Calculated properties

C5H4N2S2 (space group P21/m) by r2SCAN+D3(BJ) -> ΔHf 0.0 eV per atom
HfRh (space group P4/mmm) by RPA@r2SCAN (remark: doubtful: it includes the strain energy of another functional's geometry) -> ΔHf -0.8 eV per atom; vs observed: HfRh (Pm-3m): formation enthalpy -192 kJ/mol (give or take 0.023)
Ag2AuIn (space group P4/mmm) by DFT (PBEsol) -> ΔHf -0.1 eV per atom
HgAlNO (space group Pmma) by DFT-LDA (remark: doubtful: it includes the strain energy of another functional's geometry) -> ΔHf -1.4 eV per atom
Mg4Ta2Pd3Pt3 (space group P4/mmm) by r2SCAN+rVV10 -> ΔHf -0.7 eV per atom
Cs3NaTe4 (space group Immm) by PET-OMAD-S (machine-learned potential) -> ΔHf -0.8 eV per atom
Ta5Mo3 (space group P4/mmm) by HSE06 hybrid DFT -> ΔHf -0.2 eV per atom
Hf2FeCu (space group P4/mmm) by RPA@r2SCAN -> ΔHf -0.2 eV per atom
Cd2Al3GaTe8 (space group C2) by DFT (PBEsol) -> ΔHf -0.4 eV per atom
ZrNi7 (space group P-6m2) by SCAN+rVV10 (remark: doubtful: it includes the strain energy of another functional's geometry) -> ΔHf -0.1 eV per atom
MgHg3Te4 (space group R3m) by DFT (PBEsol) -> ΔHf -0.3 eV per atom
C8H5ClN2O6 (space group P-1) by rVV10 -> ΔHf -0.3 eV per atom
In5N2Sb3 (space group Imm2) by r2SCAN meta-GGA -> ΔHf 0.0 eV per atom
YNi2 (space group Fd-3m) by SevenNet-l3i5 (machine-learned potential) -> ΔHf -0.4 eV per atom
Sc2AgMg (space group Cmcm) by PET-OMat-S (machine-learned potential) -> ΔHf -0.2 eV per atom
AlGa3Si4O14 (space group P1) by DFT (PBEsol) -> ΔHf -2.6 eV per atom
FeMn3Pd3 (space group Cm) by PET-OMat-S (machine-learned potential) (remark: not the ground state) -> ΔHf 0.0 eV per atom
La4SnSiGe4 (space group P4/m) by optPBE-vdW -> ΔHf -0.7 eV per atom
TiPt3Al5 (space group Imm2) by r2SCAN meta-GGA -> ΔHf -0.9 eV per atom
GaAl4As4Sb (space group Imm2) by r2SCAN meta-GGA -> ΔHf -0.5 eV per atom
Sc4In2AlN7 (space group I4mm) by DFT (PBEsol) -> ΔHf -1.3 eV per atom
FeIr3Ga4 (space group Im-3m) by PET-OMat-S (machine-learned potential) -> ΔHf -0.3 eV per atom
BeHg5S4Te2 (space group P3m1) by PET-MAD-S 1.6 (machine-learned potential) -> ΔHf -0.3 eV per atom
AuCuFe2O4 (space group P-6m2) by r2SCAN meta-GGA -> ΔHf -1.1 eV per atom
C4H10Se (space group P1) by HSE06+D3(BJ) (remark: doubtful: it includes the strain energy of another functional's geometry) -> ΔHf -0.2 eV per atom
delta-potassium hexafluoroaluminate, starting from the Immm structure by r2SCAN meta-GGA -> ΔHf -3.4 eV per atom; vs observed: K3AlF6 (tetragonal, I41/a): formation enthalpy -3326.3 kJ/mol (298 K)
lithium hexafluorostannate (space group P321) by PET-MAD-S 1.6 (machine-learned potential) -> ΔHf -3.0 eV per atom
MgCo2Pb (space group P4/mmm) by DFT (PBEsol) -> ΔHf 0.3 eV per atom
NbCo4Pt (space group F-43m) by r2SCAN meta-GGA (remark: doubtful) -> ΔHf -0.2 eV per atom
Li2HgSiS2Se2 (space group Ama2) by PBEsol+D3 (remark: doubtful: it includes the strain energy of another functional's geometry) -> ΔHf -0.9 eV per atom
MoNi3 (space group Pmmm) by DFT-LDA (remark: doubtful: it includes the strain energy of another functional's geometry) -> ΔHf 0.0 eV per atom
CuSc2AlO5 (space group P3m1) by RPA@r2SCAN -> ΔHf -2.8 eV per atom